Computed values

SevenNet-l3i5+D3(BJ) (machine-learned potential) predicts that KSnFI₂ in P2₁/m, no. 11 ((001) plane strained biaxially by -3%) (remark: without LO-TO splitting) has a highest-frequency Γ mode without LO–TO splitting of 329 cm⁻¹.
r²SCAN predicts that NaSbO₂ (sodium antimonite) in C2/c, no. 15 has a CBM effective mass of 0.41 m_e.
WC gives Rb₂PbCd₂Se₄ in C2/m, no. 12 a hole effective mass mh* harmonically averaged over directions of 0.937 m_e.
OFR2 predicts that CsRbSF₆ in P3m1, no. 156 (remark: doubtful) has a hole effective mass mh* harmonically averaged over directions of 3.289 m_e.
r²SCAN gives Cs₂AuAs in Cmcm, no. 63 ((001) plane strained biaxially by -0.75%) (remark: doubtful) a mean electronic dielectric constant ε∞ of 6.360 and a long-wavelength index of refraction (isotropic average) of 2.522.
MACE-MPA-0 (machine-learned potential) predicts that Cd5Se3Te2 in R3m (+0.75% uniaxial strain along [0001]) has a lowest Γ-point phonon frequency excluding acoustic modes (imaginary reported as negative) of 21.95 cm⁻¹.
HISS predicts that Hf2RhAu3 in P4mm has an average volume per atom of 17.7 A^3/atom.
PBEsol gives VMo5Ge2 in P-4m2 a compression modulus of 250 GPa.
HISS predicts that Be4SO3 in Amm2 (+2% biaxial strain in the (001) plane) has a calculated band-gap energy of 5.05 eV.
HSE06+D3(BJ) predicts that CdF₂ (cadmium(II) fluoride) in P3m1, no. 156 has an average volume per atom of 13.8 A^3/atom. When CdF2 (Fm-3m) is measured, the volume is 13.03 Å³/atom (diffraction).
r²SCAN predicts that NiBi₂ in C2/m, no. 12 (at a pressure of 1.5 GPa) (remark: without LO-TO splitting) has a highest-frequency Γ mode without LO–TO splitting of 215 cm⁻¹.
PBEsol predicts that Mg₃Pt₂CuGa₃ in P6̄2m, no. 189 (remark: doubtful) has a near-Fermi-level density of states (DOS, window half-width ≈ 0.2 eV) of 0.394 states/eV per atom.
TM predicts that Sr₂CuO₄ in I4/mmm, no. 139 has a near-Fermi-level density of states (DOS, window half-width ≈ 0.2 eV) of 0.480 states/eV per atom.
rVV10 gives Sn2SSeTe2 in P3m1 (-1% biaxial strain in the (0001) plane) (remark: doubtful: it relaxed to a cell whose proportions differ from the given one's by over 8%) an average volume per atom of 28.5 A^3/atom.
r²SCAN gives GaAsSiO in P4/nmm, no. 129 (lattice fixed to that of CrAsSiO) (remark: doubtful) a near-Fermi-level density of states (DOS, window half-width ≈ 0.2 eV) of 0.452 states/eV per atom.
TM gives CoB in Cmcm a near-Fermi-level density of states (DOS, window half-width ≈ 0.2 eV) of 0.347 states/eV per atom and a mean Fermi speed of 3.140 10⁵ m/s.
PBEsol gives La₄Pt₂Cu₅Ag in Fmm2, no. 42 a compression modulus of 83 GPa.
MS-B86bl predicts that ordered Mg₀.₅Hg₀.₅O in Pmmn, no. 59 (remark: doubtful: it includes the strain energy of another functional's geometry) has a formation energy per atom of -1.25 eV atom⁻¹.
r²SCAN gives TiIrCoGe in I4̄m2, no. 119 a length of lattice vector a of 3.873 angstrom, a cell parameter along the c axis of 7.090 angstrom, a mass per unit volume of 11.61 g cm⁻³ and a mean nearest-neighbour distance of 2.625 angstrom.
r2SCAN+SOC gives CuAl₇ in Fmmm, no. 69 an average volume per atom of 15.3 A^3/atom.
PBEsol gives Al₂CO (aluminum monoxycarbide) in R3̄m, no. 166 a compression modulus of 195 GPa.
AM05 gives LaYCuZn in F4̄3m, no. 216 (lattice fixed to that of LaYAgZn) a lowest Γ-point phonon frequency excluding acoustic modes (imaginary reported as negative) of 72.78 cm⁻¹.
vdW-DF3-opt2 predicts that ZrSSe in Pmn2₁, no. 31 has an average volume per atom of 24.2 A^3/atom.
PBEsol gives Cu₂CdTiS₄ in I4̄2m, no. 121 (uniaxial strain ∥ [100]: -1.5%) a lowest Γ-point phonon frequency excluding acoustic modes (imaginary reported as negative) of 57.22 cm⁻¹.